{"formula": "Sr2EuSbO6", "sg": "R-3, no. 148", "xc": "HSE", "calculated energy gap [eV]": 3.64}
{"formula": "NaSc(CN2)2", "sg": "Pbcn, no. 60", "xc": "r²SCAN", "calculated energy gap [eV]": 3.45}
{"formula": "Fr2TlPdF6 (francium thallium palladium fluoride)", "sg": "Fm-3m, no. 225", "xc": "HSE", "calculated energy gap [eV]": 1.62}
{"formula": "KHgBrF2", "sg": "P21/m", "xc": "HSE", "calculated energy gap [eV]": 3.70}
{"formula": "Pt5CdSb", "sg": "P4/mmm", "xc": "r²SCAN", "calculated energy gap [eV]": 0.00}
{"formula": "CaBiTi(PO4)3", "sg": "R3c, no. 161", "xc": "HSE", "calculated energy gap [eV]": 2.77}
{"formula": "Y2Se2S", "sg": "Cmcm, no. 63", "xc": "GW (G0W0 from r2SCAN)", "calculated energy gap [eV]": 1.78}
{"formula": "TbHoCF2", "sg": "P3m1, no. 156", "xc": "HSE", "remark": "4f levels left out", "calculated energy gap [eV]": 1.88}
{"formula": "intermetallic Y3Sc2", "sg": "C2/c, no. 15", "xc": "r²SCAN", "calculated energy gap [eV]": 0.00}
{"formula": "Tl2Ce2NpS6", "sg": "C2/m", "xc": "HSE", "calculated energy gap [eV]": 2.00}
{"formula": "K6I5Br", "sg": "C2/m, no. 12", "xc": "HSE", "calculated energy gap [eV]": 5.02}
{"formula": "ordered MoTe0.5Se1.5", "sg": "P-6m2, no. 187", "xc": "HSE", "calculated energy gap [eV]": 0.89, "measured": "MoTe0.5Se1.5 (alloy, P63/mmc): optical gap = 1.42 eV (1 layer, photoluminescence peak)"}
{"formula": "MnInPaO6", "sg": "P312", "xc": "HSE", "calculated energy gap [eV]": 3.51}
{"formula": "AgTaS3", "sg": "Cmcm", "xc": "HSE", "calculated energy gap [eV]": 0.39}
{"formula": "Zn4B6O12Se", "sg": "I-43m, no. 217", "xc": "GW (G0W0 from r2SCAN)", "calculated energy gap [eV]": 7.21, "measured": "band gap = 4.42 eV (optical)"}
{"formula": "intermetallic MgNiRuSn", "sg": "F-43m, no. 216", "xc": "r²SCAN", "calculated energy gap [eV]": 0.00}
{"formula": "K3LiAs2O7", "sg": "C2221, no. 20", "xc": "HSE", "calculated energy gap [eV]": 5.78}
{"formula": "YAg2IO6", "sg": "R-3", "xc": "r²SCAN", "calculated energy gap [eV]": 1.78}
{"formula": "C14H14N4O4", "sg": "P-1, no. 2", "xc": "r2SCAN+rVV10", "calculated energy gap [eV]": 1.91}
{"formula": "BaSmCl5 (barium samarium chloride)", "sg": "C2/c, no. 15", "xc": "HSE", "remark": "4f levels left out", "calculated energy gap [eV]": 5.30}
{"formula": "BaHgGeS4", "sg": "Ama2", "xc": "HSE", "calculated energy gap [eV]": 2.99}
{"formula": "CuIn4SbS8", "sg": "R3m, no. 160", "xc": "HSE", "calculated energy gap [eV]": 0.36}
{"formula": "intermetallic SrCaZnAl", "sg": "F-43m, no. 216", "xc": "r²SCAN", "calculated energy gap [eV]": 0.00}
{"formula": "LiUZrS4 (lithium uranium zirconium sulfide)", "sg": "Imma, no. 74", "xc": "HSE", "calculated energy gap [eV]": 0.00}
{"formula": "Sc5AsS5", "sg": "C2/m", "xc": "HSE", "calculated energy gap [eV]": 0.00}
{"formula": "FrMnBr3 (francium manganese bromide)", "sg": "P63/mmc, no. 194", "xc": "HSE", "calculated energy gap [eV]": 4.72}
{"formula": "intermetallic Na3Bi", "sg": "P-3c1, no. 165", "xc": "HSE", "calculated energy gap [eV]": 0.23, "measured": "Na3Bi (P63/mmc): band gap = 0.3 eV (film, 2 layers, 5 K, scanning tunnelling spectroscopy)"}
{"formula": "intermetallic MoFe5Pt6", "sg": "Immm, no. 71", "xc": "r²SCAN", "calculated energy gap [eV]": 0.00}
{"formula": "intermetallic La4Ni2In3", "sg": "P2/m, no. 10", "xc": "r²SCAN", "calculated energy gap [eV]": 0.00}
{"formula": "Ra2Te3 (radium telluride)", "sg": "P-1, no. 2", "xc": "HSE", "calculated energy gap [eV]": 1.61}
{"formula": "CuMnIn4S8", "sg": "R3m", "xc": "HSE", "calculated energy gap [eV]": 0.00}
{"formula": "Ag2Cr3TaS8 (silver chromium tantalum sulfide)", "sg": "Pmna, no. 53", "xc": "r²SCAN", "calculated energy gap [eV]": 0.48}